Simulation summary

At the r²SCAN level, K2ZrWO6 in Fm-3m shows an ion-clamped dielectric constant of 4.95, a lowest optical phonon frequency of 76 cm^-1, a highest Γ-point phonon frequency including LO–TO splitting of 912 cm^-1, a highest principal index of refraction of 2.23 and a largest principal component of the Born dynamical charge on zirconium of 7.60 e. According to r2SCAN+D4, AlTeBr3Cl4 in P-3 has a formation enthalpy of -1.07 eV per atom. At the r2SCAN+rVV10 level, SrCs2H2F2 in No. 139 shows a crystallographic density D_x of 3.95 g/cm^3, an energy above the convex hull of competing phases of 66 meV per atom and an atomisation energy per atom of 3.36 eV per atom. According to r²SCAN, scandium oxybromide (ScOBr) in No. 59 has an ion-clamped dielectric constant of 3.67, a frequency of the lowest Γ-point optical mode of 43 cm^-1, a highest Γ-point phonon frequency including LO–TO splitting of 628 cm^-1 and a mean polar phonon frequency of 171 cm^-1. At the r²SCAN level, thorium titanate (ThTi2O6) in No. 15 shows a volume of 12.2 A^3/atom. When it is measured, the volume is 12.11 Å³/atom (diffraction). At the Boltzmann equation in PET-MAD, on a structure that the potential relaxed and DFT didn't level, ScSbO4 in No. 65 (temperature: 300) shows a ratio of coherences' conductivity κ_C to total lattice thermal conductivity at 300 K (Boltzmann equation, machine-learned force field) of 1 %, a proportion of heat-carrying phonon scattering due to 4-phonon interactions at 300 K (Peierls-Boltzmann equation, machine-learning force field) of 4 % and a κ-weighted median phonon MFP (MLIP, BTE, 300 K) of 57.1 nm. At the r²SCAN level, WTaN2 in No. 187 shows a crystallographic density D_x of 15.58 g/cm^3, an energy above the convex hull of competing phases of 209 meV per atom, an atomisation energy per atom of 7.10 eV per atom and an electronic DOS g(E_F) of 0.41 per eV per atom. At the r²SCAN level, RhZr in No. 62 shows a current spin polarization P (majority minus minority) of 0.0 %, a smallest principal plasma frequency of 2.80 eV, a largest principal plasma frequency of 3.26 eV, a resistivity–mean free path product of 22.6 10⁻¹⁶ Ω m², a resistivity × electron MFP, best axis of 20.6 10⁻¹⁶ Ω m² and a worst-axis ρλ product of 26.4 10⁻¹⁶ Ω m².